tantalum diselenide in Pa-3 by PBE+D3(BJ) -> heat of formation -0.35 eV atom⁻¹
HfTa intermetallic in P-3m1 by GGA-PBE -> heat of formation 0.25 eV atom⁻¹
Hf5P5O2 in C2/m by GGA-PBEsol -> heat of formation -1.61 eV atom⁻¹
Ga2PBr in R3m by PBEsol+D3 -> heat of formation -0.30 eV atom⁻¹
ordered SnSe0.2Te0.8 in I4/mmm by GGA-PBEsol -> heat of formation -0.31 eV atom⁻¹
V2ScN2Cl in P-6m2 by GGA-PBE -> heat of formation -1.03 eV atom⁻¹
YSc4N5 in R-3m by PET-OMat-S (machine-learned potential) -> heat of formation -1.90 eV atom⁻¹
AlScPAs in Cc by PET-OMat-S (machine-learned potential) -> heat of formation -0.68 eV atom⁻¹
HfLaNO2 in I212121 by GGA-PBEsol -> heat of formation -2.96 eV atom⁻¹
AuTlTe2 in I-4m2 by GGA-PBEsol -> heat of formation 0.00 eV atom⁻¹
Ga3InNAs3 in Pmm2 by PET-OMAD-S+D3(BJ) (machine-learned potential) -> heat of formation -0.19 eV atom⁻¹
WHfCN in P4/mmm by r²SCAN (remark: doubtful: it includes the strain energy of another functional's geometry) -> heat of formation -0.79 eV atom⁻¹
alpha-quartz GeO2 in P3221 by WC -> heat of formation -1.51 eV atom⁻¹ [lab value: formation enthalpy -1.8658 eV/atom (quartz form, 298 K)]
SrAs2V2O8 in R-3 by PBE+U -> heat of formation -2.21 eV atom⁻¹
BiNbO4 in Cmmm by GGA-PBE (remark: doubtful: it includes the strain energy of another functional's geometry) -> heat of formation -1.98 eV atom⁻¹
HfMoSi (hafnium molybdenum silicide) in Pnma by GGA-PBEsol -> heat of formation -0.75 eV atom⁻¹
Pb2Sb2O5 in P-3m1 by SevenNet-0 (machine-learned potential) (remark: doubtful: it includes the strain energy of another functional's geometry) -> heat of formation -0.94 eV atom⁻¹
HfSi3O8 in P-4m2 by SevenNet-0 (machine-learned potential) -> heat of formation -2.95 eV atom⁻¹
W7Nb intermetallic in P-4m2 by PET-MAD-S 1.6 (machine-learned potential) -> heat of formation 0.09 eV atom⁻¹
NbTa2PC2 in Pm by GGA-PBEsol -> heat of formation -0.25 eV atom⁻¹
ordered TaW1.5Mo0.5 in Cmm2 by MACE-MPA-0 (machine-learned potential) -> heat of formation -0.04 eV atom⁻¹
ordered Si0.5Ge0.5 in I-4m2 by PET-OMat-S (machine-learned potential) -> heat of formation 0.35 eV atom⁻¹
SrSiAs in R3 by PET-OMAD-S (machine-learned potential) -> heat of formation -0.49 eV atom⁻¹
ordered AlSb0.5As0.5 in F-43m by GGA-PBE (remark: doubtful: it includes the strain energy of another functional's geometry) -> heat of formation -0.29 eV atom⁻¹
Bi3SbS6 in R-3m by r2SCAN+D3(BJ) (remark: doubtful: it includes the strain energy of another functional's geometry) -> heat of formation -0.43 eV atom⁻¹
neodymium oxytelluride in P-3m1 by MACE-MPA-0 (machine-learned potential) -> heat of formation -2.92 eV atom⁻¹
BaCuIrAs2 (barium copper iridium arsenide) in I-4m2 by GGA-PBE -> heat of formation -0.49 eV atom⁻¹
RuNiSi2 (ruthenium nickel silicide) in P21 by GGA-PBEsol -> heat of formation -0.69 eV atom⁻¹
B2 MgAg in Pm-3m by SevenNet-0 (machine-learned potential) -> heat of formation -0.23 eV atom⁻¹ [lab value: formation enthalpy -36.9 kJ/mol, or -0.191 eV per atom (at 273 K, by solution calorimetry)]
Ga4Br7 (gallium bromide) in R-3m by GGA-PBEsol -> heat of formation -0.77 eV atom⁻¹
Mg3Zn3In4N8 (magnesium zinc indium nitride) in C2 by GGA-PBE (remark: doubtful: it includes the strain energy of another functional's geometry) -> heat of formation 0.04 eV atom⁻¹
Si2Al3 in Immm by GGA-PBEsol -> heat of formation 0.13 eV atom⁻¹